Computed values

YPd3 (space group Pm-3m, #221), lattice parameters set to YAl3 values by DFT-PBEsol => elastic stiffness coefficient c44 47.77 GPa, Poisson's ratio (Hill) 0.274, longitudinal sound speed in the polycrystalline material 3.828 km/s, polycrystalline shear wave velocity 2.135 km/s, Debye temperature from elastic constants 266.1 K; vs measured: unstrained YPd3 (Pm-3m): Debye temperature 312 K (polycrystal, calorimetric, low-temperature specific heat)
Pt2GeSi (space group Pmc21, #26), ε_biax = -2% in the (001) plane by DFT-PBE => volume per atom 16 Å3/atom
antiperovskite Co3GaN by LAK => density of electronic states g(E) within roughly 0.2 eV on either side of the Fermi level 0.370 states/eV per atom, spin polarization ratio near the Fermi energy -16.04 %, largest local spin magnetic moment μ_spin 1.323 Bohr magnetons
YLuRu6C4 (space group P6/mmm, #191), ε_biax = +0.75% in the (0001) plane by DFT-PBEsol => density of electronic states g(E) within roughly 0.4 eV on either side of the Fermi level 0.458 states/eV per atom, energy difference ΔE with respect to the unstrained lattice 1.893 meV/atom, mean in-plane normal stress in the tension-positive convention 3.642 GPa
Ba2TiTaO6 (space group P4/mmm, #123) by DFT (LDA) => magnetic moment 0.0 μB per atom
In2CS (space group R3m), -1% biaxial strain in the (0001) plane by DFT (LDA) => energy difference ΔE with respect to the unstrained lattice 2.502 meV/atom, mean in-plane normal stress in the tension-positive convention -2.027 GPa
Hg3STe2 (space group P3m1), +1.5% uniaxial strain along [0001], other dimensions held by DFT-PBEsol (remark: without LO-TO splitting) => highest-frequency Γ mode without LO–TO splitting 226 cm^-1
Ge2Si (space group C2/m, #12), pressure: 2 GPa by DFT-PBE => longest Si–neighbour distance in the first coordination sphere 2.417 Å, relative volume change -2.649 %
Ta5WC6 (space group Cmmm, #65), uniaxially strained by -1.5% along [001] by DFT-PBE => volume per atom 11 Å3/atom
GaB4N5 (space group R3m, #160), ε_biax = +2% in the (10-10) plane by PET-OMat-S (machine-learned potential) => energy difference ΔE with respect to the unstrained lattice 12.82 meV/atom, mean in-plane normal stress in the tension-positive convention 14.11 GPa
Co3V4Sn4 (space group P3m1) by SevenNet-0 (machine-learned potential) (remark: without LO-TO splitting) => highest-frequency Γ mode without LO–TO splitting 240 cm^-1
ZnS (space group P63/mmc, #194) by SevenNet-l3i5 (machine-learned potential) => ΔE (vs. P63mc phase) 301.9 meV/atom
ZrSi2 (space group Cmcm, #63) by DFT-PBE => volume per atom 17 Å3/atom; vs measured: volume 16.71 Å³/atom (diffraction)
MnWCoNi (space group Fmmm, #69), (001) in-plane biaxial strain of +1.5%, no out-of-plane cell relaxation by vdW-DF-cx => DOS at EF 1.344 states/eV per atom
In2PAs (space group Cm, #8), ε_biax = +0.8% in the (001) plane by DFT (LDA) => volume per atom 27 Å3/atom
PbGe (space group F-43m, #216) by DFT-r2SCAN => volume per atom 32 Å3/atom